intermetallic NbWAl$_{6}$ (P4/mmm), at 16 GPa by r²SCAN+SOC → DOS near E$_{F}$ (about ±0.2 eV) 0.351 states/eV per atom
ZrPdS4 (P2/m), +1.2% biaxial strain in the (100) plane by rVV10 (remark: without LO-TO splitting) → top zone-centre optical mode 316 1/cm
V$_{5}$ZrCN$_{5}$ (P3m1), (0001)-plane biaxial strain: +1% by PET-OMat-S (machine-learned potential) → volume per atom 9 Å3/atom
Sr$_{2}$PbHf$_{3}$O$_{9}$ (strontium lead hafnium oxide) (P4/mmm) by MACE-MPA-0 (machine-learned potential) → shear modulus (VRH average) 93.01 GPa, VRH-averaged elastic modulus E 235.3 GPa, elastic stiffness c11 327.4 GPa, elastic stiffness c12 88.48 GPa, elastic stiffness c13 86.38 GPa, elastic stiffness c33 323.4 GPa
D022 Mn3Ga (I4/mmm), +3% uniaxial strain along [100], other dimensions held by PBEsol → DOS near E$_{F}$ (about ±0.2 eV) 0.841 states/eV per atom, average electron speed at the Fermi level 2.814 10⁵ m/s, near-E$_{F}$ spin polarization -49.89 %, max. atomic spin moment m$_{s}$ 2.624 Bohr magnetons, uniaxial stress σ (positive in tension) 5.760 GPa; vs measured: unstrained Mn3Ga (I4/mmm): ordered moment = 3 μB (powder, for Mn, neutron diffraction)
beta-Ge$_{3}$N$_{4}$ (P6$_{3}$/m), (0001)-plane biaxial strain: +2% by PBEsol → computed energy band gap 1.6 eV
rock-salt VC (Fm-3m) by PBEsol (remark: without LO-TO splitting) → top zone-centre optical mode 569 1/cm
rock-salt YbS by PBEsol+SOC → computed energy band gap 0.0 eV; vs measured: band gap = 1.0 eV (approximate value)